compound; space group; case; method; atomic volume [A^3/atom]; measured
PbSnZn₂Sb₄; I4̄; -; r2SCAN; 32; -
Zn₂Au₂YMg; P3̄m1; -; revTPSS; 18; -
GaAlN2; I-42d; -; PBEsol; 11; -
MgYCuZn; F-43m; -; WC; 18; -
HgMg₃Te₄; P4̄3m; -1.5% axial strain in the [001] direction; HSE06; 34; -
Ga₃Al₂P₃Se₃; Pm; -; LDA; 22; -
TiRhAl2; P-6m2; -; r2SCAN; 15; -
trirutile Ta₂ZnO₆; -; -; SevenNet-0 (machine-learned potential); 12; Ta2ZnO6 (Pbcn): volume 11.32 Å³/atom (diffraction)
SnHfO₄; Cmmm; biaxially strained by -0.5% in the (001) plane; r2SCAN; 12; -
CaSrS₆; P4̄; -; LDA; 20; -
TiNiGe; Pnma; -1.5% biaxial strain in the (001) plane; PBEsol; 13; -
In2CO; I-42d; -; SOGGA; 16; -